First-principles data

Q: What does DFT-HSE06 give for Ag(Ta) in hexagonal Ta2N [P-31m] (1 in 18)?
A: The density of states N(E) averaged over approximately EF ± 0.4 eV is 0.260 states/eV per atom.

Task: estimate the optB88-vdW result for CaHf11Al4N4 (calcium hafnium aluminum nitride) [Cm].
Answer: density of states N(E) averaged over approximately EF ± 0.4 eV 0.527 states/eV per atom

Task: estimate the DFT-PBEsol result for intermetallic TiCoAl(100) [I4mm] (8.5 Å film).
Answer: density of states N(E) averaged over approximately EF ± 0.2 eV 0.957 states/eV per atom

Q: What does DFT-HSE06 give for a (10-11) slab of MgNi6Ge6 (magnesium nickel germanide) [P6/mmm] (7.6 Å film)?
A: The density of states N(E) averaged over approximately EF ± 0.2 eV is 0.239 states/eV per atom.

Q: What does DFT-HSE06 give for intermetallic Pt2Ag3(10-11) [R-3m] (4.8 Å film)?
A: The density of states N(E) averaged over approximately EF ± 0.2 eV is 0.329 states/eV per atom.

Q: What does DFT-r2SCAN give for P substituting for N in CaHfN2 [R-3m] (1 in 14)?
A: The lattice parameter a is 3.322 Å, the lattice parameter c is 17.00 Å, the mean dopant–neighbour distance over the 6 closest atoms is 2.538 Å and the per-atom volume change ΔV/V0 is 4.211 %.

Q: What does DFT-r2SCAN give for intermetallic Sr5Ga2 [C2/c]?
A: The mean atomic volume is 41 A^3/atom.

Task: estimate the DFT-r2SCAN result for Ga4BiSb3 [P-43m].
Answer: mean atomic volume 30 A^3/atom

Q: What does DFT-HSE06 give for a (11-20) slab of CaScCu2Ge2 (calcium scandium copper germanide) [P-3m1] (6.3 Å film)?
A: The vacuum work function is 4.2 eV.

Task: estimate the DFT-HSE06 result for A15 RhCr3.
Answer: density of states N(E) averaged over approximately EF ± 0.4 eV 0.951 states/eV per atom

Q: What does DFT (LDA) give for a (110) film of HgZnS2 (about 8 Å thick (on the ordered crystal's own axes))?
A: The EA is 4.5 eV.

Q: What does DFT (LDA) give for Sb(Zr) in ZrF4 (zirconium fluoride) [I4_1/amd] (1 in 8)?
A: The total magnetic moment per cell is 1 μB and the max. atomic spin moment ms is 0.293 μB.

Q: What does MACE-MPA-0 (machine-learned potential) give for Y4SiSe3 [I4/mmm]?
A: The G_VRH is 45.86 GPa, the Young's modulus (Voigt–Reuss–Hill average) is 113.5 GPa, the second-order elastic constant C11 is 189.9 GPa, the second-order elastic constant C12 is 20.88 GPa, the second-order elastic constant C13 is 20.56 GPa and the second-order elastic constant C33 is 150.1 GPa.

Q: What does DFT-HSE06 give for intermetallic Zr5Cu2Al(100) [I4/mmm] (10.7 Å film)?
A: The vacuum work function is 3.6 eV.

Task: estimate the DFT (LDA) result for intermetallic PdNi3(010) [C2/m] (3.9 Å film).
Answer: vacuum work function 4.6 eV

Task: estimate the DFT-r2SCAN result for Pt(Ag) in intermetallic CaAgBi [Cmc2_1] (1 in 8).
Answer: calculated energy separation between the highest filled and lowest empty states 0.000 eV

Task: estimate the DFT-PBEsol result for neutral Vac(C) (site 1 of 2) in ZrTi5C6 (zirconium titanium carbide) [C2/m] (36-atom cell).
Answer: density of states N(E) averaged over approximately EF ± 0.4 eV 0.216 states/eV per atom

Task: estimate the DFT-HSE06 result for Na(Ga) (site 1 of 2) in monoclinic Ga2S3 (4.17% Na).
Answer: calculated largest Eg near the Fermi energy 2.273 eV and calculated energy separation between the highest filled and lowest empty states 2.273 eV
As measured, undoped Ga2S3 (Cc) has a band gap of 3.2 eV.

Q: What does r2SCAN+D3(BJ)+SOC give for neutral Vac(Rh) in SrRh4Si3 (strontium rhodium silicide) [P4/mmm] (32-atom cell, from the pure elements) (remark: doubtful: it includes the strain energy of another functional's geometry)?
A: The defect formation enthalpy ΔHf is 2.9 eV.

Task: estimate the optB88-vdW result for the (100) surface of PdAu [Pmma] (7.0 Å film).
Answer: vacuum work function 5.7 eV

Q: What does DD-RSH-CAM give for O(N) in MnCN2 [R-3m] (1 in 16)?
A: The calculated largest Eg near the Fermi energy is 3.784 eV and the calculated energy separation between the highest filled and lowest empty states is 0.000 eV.
In the lab, undoped MnCN2 (R-3m) shows a band gap of 3.4 eV (powder, 295 K, N K-edge X-ray emission and absorption).

Q: What does DFT-PBEsol give for the (110) surface of FeAl [Imma] (9.6 Å film)?
A: The density of states N(E) averaged over approximately EF ± 0.2 eV is 0.787 states/eV per atom, the near-EF spin polarization is -28.81 % and the max. atomic spin moment ms is 2.129 μB.

Q: What does PET-OMat-S (machine-learned potential) give for neutral In(As) (site 2 of 2) in In6P2As3Sb [P-4m2] (24-atom cell, from the pure elements)?
A: The defect formation enthalpy ΔHf is 1.9 eV.

Q: What does DFT-PBEsol give for Sm2Mo2C3 (samarium molybdenum carbide) [C2/m]?
A: The lattice parameter a is 11.20 Å, the cell parameter along the b axis is 3.442 Å, the lattice parameter c is 5.809 Å, the density is 8.136 g cm⁻³, the mean distance to the closest neighbouring atom is 2.173 Å and the ∠(a, c) of the conventional cell is 105.4 deg.

Task: estimate the DFT-r2SCAN result for Ti(Sc) (site 1 of 3) in intermetallic YSc3Cu4 [P4/mmm] (1 in 12).
Answer: density of states N(E) averaged over approximately EF ± 0.4 eV 0.731 states/eV per atom

Task: estimate the PET-OMAD-S (machine-learned potential) result for MgZn3W4O16 [C2].
Answer: bulk modulus B 150 GPa

Task: estimate the PBEsol+SOC result for ZrVI6 (zirconium vanadium iodide) [P-31m] (remark: not the ground state).
Answer: max. atomic spin moment ms 2.424 μB and maximum on-site orbital magnetic moment (absolute value) 0.031 μB

Q: What does DFT-r2SCAN give for K(Ca) in CaCu2O3 (calcium copper oxide) [Pmmn] (1 in 8)?
A: The lattice parameter a is 3.969 Å, the cell parameter along the b axis is 10.65 Å, the lattice parameter c is 3.502 Å, the mean dopant–neighbour distance over the 6 closest atoms is 2.680 Å and the per-atom volume change ΔV/V0 is 1.481 %.

Task: estimate the r2SCAN+rVV10 result for an atomically thin sheet of AgCoCl3 (silver cobalt chloride).
Answer: valence band maximum below the vacuum level 6.5 eV

Task: estimate the rVV10 result for a (11-20) slab of YGaN2 (yttrium gallium nitride) [P3m1] (7.0 Å film).
Answer: valence band maximum below the vacuum level 3.9 eV

Task: estimate the DFT-PBEsol result for Si5Ge3O16 [P1].
Answer: ΔEf -2.4 eV per atom

Task: estimate the HSEsol result for intermetallic AgCu3In(001) [P-1] (6.1 Å film) (remark: doubtful).
Answer: density of states N(E) averaged over approximately EF ± 0.2 eV 0.254 states/eV per atom